HSE03 run on MgZnO2 (R3m), (11-20)-oriented surface, slab thickness = 4.8 Å finished: calculated E_g (direct) = 3.308 eV; vs observed: MgZnO2 (alloy, P63mc): band gap = 4.5 eV (film)
HSE06 run on Cs2TiCl6 (Fm-3m), (111)-oriented surface, slab thickness = 5.9 Å finished: calculated E_g (direct) = 3.774 eV
HSE06 run on Na2Mg2SbAs (Pmma), (110)-oriented surface, slab thickness = 6.7 Å finished: calculated E_g (direct) = 1.214 eV
B3LYP run on In3Al3P3Sb2As (P31m) finished: calculated E_g (direct) = 0.841 eV